DFT results

MgZnTe2(102) surface in I-42d / r2SCAN+rVV10 / ionization energy 5.74 eV
Zn2SeS(112) surface in P-4m2 / r2SCAN+rVV10 / ionization energy 6.10 eV
K3La2Cd4As3Se4(01-14) surface in P-3m1 / DFT (r2SCAN) / ionization energy 3.61 eV
TiO2(110) surface in Fd-3m / DFT (r2SCAN) / ionization energy 7.76 eV; vs measured: TiO2 (P42/mnm): ionisation energy 7.67 eV (single crystal, (110) face, UPS work function plus XPS valence-band edge)
Be2(BO3)F(0001) surface in R-3c / DFT (r2SCAN) / ionization energy 9.01 eV
skippenite (Bi2TeSe2) in R-3m, (0001) surface plane / DFT (r2SCAN) / ionization energy 6.05 eV
Ca4AlTaO8 in P21/c, (001) surface / DFT (r2SCAN) / ionization energy 4.46 eV
Cu2ZnGeSe2S2 in Pmn21, (010) surface / DFT (r2SCAN) / ionization energy 5.01 eV
Ca3TeSe2(01-12) surface in P-3m1 / r2SCAN+rVV10 / ionization energy 4.60 eV
Cs2Cd3S4(001) surface in Ibam / r2SCAN+rVV10 / ionization energy 3.09 eV
Na3La(O2)3(100) surface in P213 / DFT (r2SCAN) / ionization energy 3.92 eV
K7NaSn8O12(10-14) surface in R32 / DFT (r2SCAN) / ionization energy 2.93 eV